We ran r2SCAN+rVV10 on Li3PuBr8 in C2/m and found that its magnetic moment is 0.25 μB per atom. We ran r2SCAN+rVV10 on AuSe in I4/m and found that its volume is 23.6 Å³ per atom. Experimentally, AuSe (C2/m) has a volume of 23.02 Å³/atom (diffraction). When K5AlGe8 in R-3m is calculated with r2SCAN meta-GGA, the electron density of states mass is 1.0 m_e, the effective density of conduction states at 300 K is 2.5e+19 per cm³, the distance to the next conduction band is 0.17 eV, the hole mass is 0.85 m_e, the hole density of states mass is 1.8 m_e and the effective density of valence states at 300 K is 5.8e+19 per cm³. We ran HSE06 hybrid DFT on Sr2NdSbO6 in P21/c (remark: 4f levels left out) and found that its calculated band gap is 5.55 eV. When C20H12N2O8 in P-1 is calculated with r2SCAN+rVV10, the energy above hull is 343 meV/atom, the cohesive energy is 5.35 eV/atom and the density is 1.65 g/cm³. When LaHf2Ni9 in R-3m is calculated with r2SCAN meta-GGA, the magnetic moment is 0.04 μB per atom. We ran r2SCAN meta-GGA on Sr3Pt2Sn7 in Cmmm and found that its permittivity at 633 nm (ε1) is -5.8 and its permittivity at 633 nm (ε2) is 16. We ran r2SCAN+rVV10 on La2Y2CBi2 in I4/mmm and found that its absorption of a small sphere in water (400 to 700 nm) is 13 μm²/μm³ and its absorption of a small sphere in water (700 to 1350 nm) is 10 μm²/μm³. We ran r2SCAN meta-GGA on Ni8Ga2P in Immm and found that its electrons per atom (filled shells, Ni 3d) is 8.9, its band centre from the Fermi level (filled shells, Ni 3d) is -1.95 eV, its electrons per atom (filled shells, Ga 4s) is 1.3, its band centre from the Fermi level (filled shells, Ga 4s) is -7.78 eV, its electrons per atom (filled shells, Ga 4p) is 2.7 and its band centre from the Fermi level (filled shells, Ga 4p) is -4.05 eV. We ran r2SCAN meta-GGA on Na2ZnTi3O8 in R3m and found that its mean Bader charge (Na) is 0.89 e, its mean Bader charge (Zn) is 1.31 e, its mean Bader charge (Ti) is 2.32 e and its mean Bader charge (O) is -1.26 e. When RbCeZn2Cl8 in R-3 is calculated with r2SCAN+U shifted to the HSE06 gap, the onset of direct absorption at 1 per μm is 6.20 eV, the calculated onset above band gap is 1.33 eV, the onset of direct absorption at 10 per μm is 7.64 eV, the direct absorption at 589 nm is 0.00 per μm and the efficiency of an ideal solar cell 0.5 μm thick by direct absorption is 0.0 %. When KAtBr2 in R-3m is calculated with r2SCAN+rVV10 shifted to the HSE06 gap, the refractive index at 589 nm (across c) is 1.60 and the refractive index at 589 nm (along c) is 2.39. We ran r2SCAN meta-GGA on Ba2Co2As2N in P-1 and found that its calculated band gap is 0.00 eV. We ran r2SCAN meta-GGA on Ti8Ni3Ru in P4/mmm and found that its elastic constant (C11) is 278 GPa, its elastic constant (C12) is 94.5 GPa, its elastic constant (C13) is 114 GPa, its elastic constant (C33) is 215 GPa, its elastic constant (C44) is 76.2 GPa and its elastic constant (C66) is 62.2 GPa. We ran r2SCAN+rVV10 on AuAsTe2 in P2 and found that its elastic constant (C11) is 47.4 GPa, its elastic constant (C12) is 14.6 GPa, its elastic constant (C13) is 23.5 GPa, its elastic constant (C22) is 29.8 GPa, its elastic constant (C23) is 20.1 GPa and its elastic constant (C33) is 79.3 GPa. When the 99Ru Mössbauer effect in RuGe2 in C2/m is calculated with r2SCAN meta-GGA, the isomer shift against Ru metal (Ru) is -0.45 mm/s, the quadrupole coupling (Ru) is 0.64 mm/s, the field gradient Vzz (Ru) is 8.20 ×10²¹ V/m² and the field gradient's asymmetry (Ru) is 0.77. When the 193Ir Mössbauer spectrum of Y3IrI3 in P21/m is calculated with r2SCAN+rVV10, the isomer shift against Ir metal (Ir) is 2.51 mm/s. We ran r2SCAN meta-GGA on Mg2Pd2Zn3 in C2/m and found that its shear modulus is 24.8 GPa, its Young's modulus is 67.5 GPa, its Poisson ratio is 0.36, its density is 6.70 g/cm³, its hydrostatic bulk modulus is 73.8 GPa and its universal anisotropy index is 1.4. When wolframite-type MgMoO4 in P2/c is calculated with r2SCAN meta-GGA, the formation energy is -2.49 eV per atom. Experiment gives MgMoO4 (C2/m) a formation enthalpy of -335.5 kcal/mol (298 K). We ran r2SCAN meta-GGA on Ag3Zn2In2 in P-1 and found that its unscreened plasma energy of free electrons is 7.02 eV, its least unscreened plasma energy over polarisations is 6.45 eV, its lowest plasmon is 9.86 eV, its plasmonic quality −ε1/ε2 at 633 nm is 0.98, its sunlight absorbed by an opaque piece is 21 % and its daylight through a 10 nm film is 16 %. We ran r2SCAN meta-GGA on Ca2Pt2In3 in C2/m and found that its electrons per atom (filled shells, Pt 5d) is 9.2, its band centre from the Fermi level (filled shells, Pt 5d) is -3.32 eV, its electrons per atom (filled shells, In 5s) is 1.3, its band centre from the Fermi level (filled shells, In 5s) is -5.92 eV, its electrons per atom (filled shells, In 5p) is 2.4 and its band centre from the Fermi level (filled shells, In 5p) is -3.04 eV. When TiCrMnIr in F-43m is calculated with r2SCAN meta-GGA, the interband ε2 (3 eV) is 19 and the interband ε2 (5 eV) is 13. We ran r2SCAN meta-GGA on CuInS2 in P3m1 and found that its states at the Fermi level is 0.10 per eV per atom. We ran r2SCAN shifted to the HSE06 gap on Li3As in P63/mmc and found that its refractive index at long wavelengths is 2.60, its electronic permittivity is 6.75, its refractive index at 589 nm is 2.93, its birefringence at long wavelengths is 0.038, its birefringence at 589 nm is 0.088 and its onset of direct absorption at 1 per μm is 2.60 eV. In the lab, it shows a refractive index of 2.28 (at 589 nm, only one index listed). When Ta3Rh in Pm-3n is calculated with r2SCAN meta-GGA, the colour CIELAB (L*) is 84, the colour CIELAB (a*) is 0.00, the colour CIELAB (b*) is -3 and the colour CIELAB (C*) is 3. When MnAl2WO8 in Cmmm is calculated with r2SCAN+U, the field gradient Vzz (Mn) is -6.98 ×10²¹ V/m², the field gradient's asymmetry (Mn) is 0.36, the quadrupole coupling size (Mn) is 55.7 MHz, the highest NQR line (Mn) is 16.3 MHz, the field gradient Vzz (Al) is 2.31 ×10²¹ V/m² and the field gradient's asymmetry (Al) is 0.41. We ran r2SCAN+U on Mn4CrF10 in R-3m and found that its electrons per atom (filled shells, Mn 3d) is 5.1, its band centre from the valence band top (filled shells, Mn 3d) is -4.18 eV, its electrons per atom (filled shells, Cr 3d) is 4.3, its band centre from the valence band top (filled shells, Cr 3d) is -1.58 eV, its electrons per atom (filled shells, F 2p) is 5.7 and its band centre from the valence band top (filled shells, F 2p) is -6.59 eV. We ran r2SCAN+rVV10 on K2Ba2USe6 in C2/m and found that its mean Bader basin volume (K) is 22.9 Å³, its mean Bader basin volume (Ba) is 28.6 Å³, its mean Bader basin volume (U) is 18.9 Å³ and its mean Bader basin volume (Se) is 42.4 Å³. When CsLaCdBr6 in P-31c is calculated with r2SCAN+rVV10, the volume is 40.9 Å³ per atom. When NdPO4 in P21/c is calculated with HSE06 hybrid DFT (remark: 4f levels left out), the calculated least direct gap is 7.54 eV. When Y2IrGa3 in P63/mmc is calculated with r2SCAN meta-GGA, the mean interband ε2 from 800 to 2500 nm is 24. When Y3AuN in Pm-3m is calculated with r2SCAN meta-GGA, the volume is 21.3 Å³ per atom.